DFT results

PET-MAD-S 1.6 (machine-learned potential) run on ordered Mg0.5Zn0.5O (Pmc2_1), [100] axis strained uniaxially by +2% (remark: without LO-TO splitting) finished: highest-frequency Γ mode without LO–TO splitting = 558 cm^-1
PBEsol run on rutile TiO2 (P42/mnm), +1% biaxial strain in the (001) plane (remark: without LO-TO splitting) finished: highest-frequency Γ mode without LO–TO splitting = 776 cm^-1; vs experiment: unstrained TiO2 (rutile, P42/mnm): highest zone-centre phonon 826 cm⁻¹ (single crystal, B2g mode)
PBE run on ordered CoGa0.5Al0.5 (P4/mmm) (remark: without LO-TO splitting) finished: highest-frequency Γ mode without LO–TO splitting = 350 cm^-1
SevenNet-l3i5+D3(BJ) (machine-learned potential) run on ordered SnBr0.5I1.5 (P3m1) (remark: without LO-TO splitting) finished: highest-frequency Γ mode without LO–TO splitting = 145 cm^-1
BLYP run on rock-salt LiCl (Fm-3m), +1% uniaxial strain along [111] (remark: without LO-TO splitting) finished: highest-frequency Γ mode without LO–TO splitting = 113 cm^-1; vs experiment: LiCl (Fm-3m): highest zone-centre phonon 201 cm⁻¹ (film, far-infrared transmission)
PET-OMat-S (machine-learned potential) run on Sn2CGe (P-4m2) (remark: without LO-TO splitting) finished: highest-frequency Γ mode without LO–TO splitting = 448 cm^-1
SevenNet-l3i5 (machine-learned potential) run on Ni9 Pd1 Pt2 (P4/mmm) (remark: without LO-TO splitting) finished: highest-frequency Γ mode without LO–TO splitting = 237 cm^-1
MACE-MPA-0 (machine-learned potential) run on NbO2 (P42/mnm), on the lattice of RuO2 (remark: without LO-TO splitting) finished: highest-frequency Γ mode without LO–TO splitting = 749 cm^-1
PBE run on Al1 As1 In2 P2 (P3m1) (remark: without LO-TO splitting) finished: highest-frequency Γ mode without LO–TO splitting = 411 cm^-1
PBEsol run on ordered K0.5Li0.5TaO3 (R3) (remark: without LO-TO splitting) finished: highest-frequency Γ mode without LO–TO splitting = 937 cm^-1
r²SCAN run on TiGe (P63mc), on the lattice of SnGe (remark: without LO-TO splitting) finished: highest-frequency Γ mode without LO–TO splitting = 218 cm^-1
GFN1-xTB (tight binding) run on 2H-GaP, [11-20] axis strained uniaxially by -1% (remark: without LO-TO splitting) finished: highest-frequency Γ mode without LO–TO splitting = 315 cm^-1; vs experiment: unstrained GaP (zincblende, F-43m): highest zone-centre phonon 365 cm⁻¹ (quoted experimental phonon frequency)